Computed values

PET-OMat-S (machine-learned potential) run on Sc2InAlN4 (C2/m), +0.8% uniaxial strain along [100] (remark: without LO-TO splitting) finished: highest phonon wavenumber at q = 0 (without LO–TO splitting) = 629 cm-1
PET-OMAD-S+D3(BJ) (machine-learned potential) run on Ag2CO3 (P21/m), +4.5% biaxial strain in the (100) plane, other dimensions held (remark: without LO-TO splitting) finished: highest phonon wavenumber at q = 0 (without LO–TO splitting) = 1449 cm-1
MACE-MPA-0 (machine-learned potential) run on Ca1 Hg1 Li4 Sn2 (R-3m) (remark: without LO-TO splitting) finished: highest phonon wavenumber at q = 0 (without LO–TO splitting) = 318 cm-1
MACE-MPA-0 (machine-learned potential) run on As1 Ga1 In1 N1 (R3m) (remark: without LO-TO splitting) finished: highest phonon wavenumber at q = 0 (without LO–TO splitting) = 448 cm-1
DFT-PBE run on rhombohedral antimony (R-3m) (remark: without LO-TO splitting) finished: highest phonon wavenumber at q = 0 (without LO–TO splitting) = 146 cm-1 [lab value: highest zone-centre phonon = 150.8 cm⁻¹ (single crystal, 290 K, femtosecond pump-probe reflectivity)]
DFT-r2SCAN run on AlB2-type YB2 (P6/mmm), +2% biaxial strain in the (0001) plane, other dimensions held (remark: without LO-TO splitting) finished: highest phonon wavenumber at q = 0 (without LO–TO splitting) = 587 cm-1
SevenNet-0 (machine-learned potential) run on 4H-silicon (remark: without LO-TO splitting) finished: highest phonon wavenumber at q = 0 (without LO–TO splitting) = 415 cm-1 [lab value: Si (diamond, Fd-3m): highest zone-centre phonon = 15.56 THz (Raman spectroscopy)]
MACE-MPA-0 (machine-learned potential) run on CuGaO2 (R3m) (remark: without LO-TO splitting) finished: highest phonon wavenumber at q = 0 (without LO–TO splitting) = 529 cm-1 [lab value: CuGaO2 (rhombohedral delafossite, R-3m): highest zone-centre phonon = 729 cm⁻¹ (Raman spectroscopy)]
DFT-PBEsol run on Ba2PbSnO6 (Fm-3m), at 6 GPa (remark: without LO-TO splitting) finished: highest phonon wavenumber at q = 0 (without LO–TO splitting) = 754 cm-1
DFT (LDA) run on H1 Si3 (P-3m1), +2% biaxial strain in the (0001) plane, other dimensions held (remark: without LO-TO splitting) finished: highest phonon wavenumber at q = 0 (without LO–TO splitting) = 2156 cm-1
MACE-MPA-0 (machine-learned potential) run on MgCdZn4O6 (P3m1) (remark: without LO-TO splitting) finished: highest phonon wavenumber at q = 0 (without LO–TO splitting) = 557 cm-1
PET-OMat-S (machine-learned potential) run on C2 Nb1 Ta1 (P-6m2) (remark: without LO-TO splitting) finished: highest phonon wavenumber at q = 0 (without LO–TO splitting) = 652 cm-1
DFT-PBE run on gallium phosphide (remark: without LO-TO splitting) finished: highest phonon wavenumber at q = 0 (without LO–TO splitting) = 343 cm-1 [lab value: highest zone-centre phonon = 365 cm⁻¹ (zincblende, quoted experimental phonon frequency)]
SevenNet-0 (machine-learned potential) run on Ge2ZrTiO6 (P4/mmm) (remark: without LO-TO splitting) finished: highest phonon wavenumber at q = 0 (without LO–TO splitting) = 794 cm-1
PET-MAD-S 1.6 (machine-learned potential) run on wurtzite gallium arsenide, -2.25% uniaxial strain along [11-20], other dimensions held (remark: without LO-TO splitting) finished: highest phonon wavenumber at q = 0 (without LO–TO splitting) = 269 cm-1 [lab value: GaAs (P63mc): highest zone-centre phonon = 267 cm⁻¹ (nanostructure, Raman scattering at room temperature)]
MACE-MPA-0 (machine-learned potential) run on NiPt3Ge2Si2 (Pm) (remark: without LO-TO splitting) finished: highest phonon wavenumber at q = 0 (without LO–TO splitting) = 391 cm-1
DFT-PBEsol run on Hf1 N2 Ta1 (P-6m2), at 6 GPa (remark: without LO-TO splitting) finished: highest phonon wavenumber at q = 0 (without LO–TO splitting) = 685 cm-1
PET-OMat-S (machine-learned potential) run on CaPd2P2 (I4/mmm), +3% biaxial strain in the (001) plane (remark: without LO-TO splitting) finished: highest phonon wavenumber at q = 0 (without LO–TO splitting) = 416 cm-1
DFT-PBE run on Ga2Te5 (I4/m) (remark: without LO-TO splitting) finished: highest phonon wavenumber at q = 0 (without LO–TO splitting) = 220 cm-1
PBE+D3(BJ) run on Mo1 Se6 Te2 W3 (Pmm2) (remark: without LO-TO splitting) finished: highest phonon wavenumber at q = 0 (without LO–TO splitting) = 316 cm-1
DFT (LDA) run on Cd3 S4 Zn1 (P-43m), at 6 GPa (remark: without LO-TO splitting) finished: highest phonon wavenumber at q = 0 (without LO–TO splitting) = 343 cm-1
DFT-PBEsol run on magnesium titanate (C2/m), +3% biaxial strain in the (001) plane (remark: without LO-TO splitting) finished: highest phonon wavenumber at q = 0 (without LO–TO splitting) = 799 cm-1 [lab value: unstrained MgTiO3 (R-3): highest zone-centre phonon = 714 cm⁻¹ (powder, 293 K, Raman spectroscopy)]
rigid-ion Morse (force field) run on Li2MgZrO4 (I-4m2), +0.8% uniaxial strain along [001] (remark: without LO-TO splitting) finished: highest phonon wavenumber at q = 0 (without LO–TO splitting) = 830 cm-1
MACE-MPA-0 (machine-learned potential) run on Al2 Fe1 O6 Ru1 (C2/m) (remark: without LO-TO splitting) finished: highest phonon wavenumber at q = 0 (without LO–TO splitting) = 740 cm-1